Simulation summary

formula & symmetry & system & lab value & theory & result \\
\hline
S1 Sb1 U1 & I4/mmm, no. 139 & - & - & r²SCAN+rVV10 & formation energy -1.26 eV per atom \\
K3 Lu7 Na2 O13 & Pmn2$_{1}$, no. 31 & compare: mixture & - & DFT-LDA & volume in LDA 13.51 Å³ per atom; formation energy in LDA -3.220 eV per atom \\
Pb2TiTcO6 & Fm-3m & - & - & r²SCAN+rVV10 & formation energy -2.07 eV per atom \\
B2 Na4 O5 & Cmcm, no. 63 & - & B2 Na4 O5 (C2/c): volume 11.42 Å³/atom (diffraction) & r²SCAN & volume 12.1 Å³ per atom \\
Al3 Cu1 Zr2 & P6$_{3}$/mmc, no. 194 & NSP calculation & - & r²SCAN & formation energy -0.56 eV per atom \\
CsCl-type HfCo & - & - & formation enthalpy -85.6 kJ/mol, or -0.4436 eV/atom (298 K, direct synthesis calorimetry) & r²SCAN & formation energy -0.41 eV per atom \\
Cr1 F4 Mn1 & I4$_{1}$md, no. 109 & - & - & r²SCAN+U & calculated least direct gap 1.31 eV \\
Bi1 Cl3 & Cmcm, no. 63 & - & - & r²SCAN & calculated least direct gap 3.21 eV \\
Cl4 Co1 Li1 & P2/c, no. 13 & - & - & r²SCAN+rVV10 & calculated band gap 1.36 eV \\
Ag1 Bi1 O1 S1 & Pcca, no. 54 & - & - & r²SCAN+rVV10 & net magnetic moment 0.00 μB per atom \\
Au1 Cl1 Cs1 F2 & I4/mmm, no. 139 & - & - & r²SCAN & calculated least direct gap 1.99 eV \\
Ba1 O6 Pb2 W1 & P2$_{1}$/m, no. 11 & - & - & r²SCAN & net magnetic moment 0.00 μB per atom \\